1. ZrPtS4 in P2/c, at 4 GPa: HSE06@PBE computed bandgap 1.03 eV
2. rhombohedral GeMo₂SnTe₆ in No. 146, -1.5% equibiaxial strain in (0001), other strain components zero: DFT-LDA magnetic moment 0.00 Bohr magnetons per atom
3. tetragonal SnMgS₂ in No. 99: vdW-DF-cx formation energy per atom -0.83 eV atom⁻¹
4. orthorhombic WMoP₂I₂ in No. 26, external pressure of 4 GPa: r2SCAN+D3(BJ) V/N 20.7 Å3/atom
5. trigonal Al₃As₂Sb in No. 156: r2SCAN+rVV10 conduction-band effective mass 0.33 mₑ
6. monoclinic tellurium in No. 12: DFT (PBE) (remark: doubtful: the k-mesh, or the interpolation on it, may be too coarse) DOS within ~0.2 eV of EF 0.438 states/eV per atom, Fermi velocity averaged over the Fermi surface 7.267 10⁵ m/s
7. B2 TiRu in Pm-3m: PW91 DOS within ~0.2 eV of EF 0.274 states/eV per atom
8. TiTaCu2 in Pmmm, on the lattice of TiTaAl2: DFT (PBEsol) DOS within ~0.2 eV of EF 1.093 states/eV per atom, Fermi velocity averaged over the Fermi surface 3.646 10⁵ m/s, intraband plasma frequency ωp (isotropic average) 5.725 eV, product of resistivity and electron mean free path, averaged over directions 6.894 10⁻¹⁶ Ω m²
9. In3PAsSb in Cm, +2.4% biaxial strain in the (100) plane, other dimensions held: DFT (PBE) elastic strain energy 11.90 meV/atom, mean in-plane stress σ∥ (positive = tensile) 2.398 GPa
10. Ta4RuS8 in P-3m1: DFT-LDA (remark: doubtful: it includes the strain energy of another functional's geometry) formation energy per atom -1.11 eV atom⁻¹
11. orthorhombic CSi₃O₈ in No. 42: DFT (PBEsol) V/N 15.6 Å3/atom
12. antiperovskite Lu₃InN: WC DOS within ~0.2 eV of EF 0.365 states/eV per atom
13. zinc-blende GaAs in F-43m: DFT-LDA V/N 22.3 Å3/atom; vs observed: volume 22.59 Å³/atom (diffraction)
14. alpha-alumina: PET-MAD-S 1.6 (machine-learned potential) (remark: without LO-TO splitting) maximum zone-center phonon frequency (no LO-TO splitting) 745 1/cm; vs observed: highest zone-centre phonon 751 cm⁻¹ (corundum, ceramic, Raman backscattering)
15. tetragonal RuNi₂Si₆ in No. 139, external pressure of 4.5 GPa: DFT (PBE) DOS within ~0.2 eV of EF 0.279 states/eV per atom
16. orthorhombic boron nitride in No. 42, -1.2% equibiaxial strain in (010): DFT-LDA V/N 8.3 Å3/atom; vs observed: unstrained BN (F-43m): volume 5.91 Å³/atom (diffraction)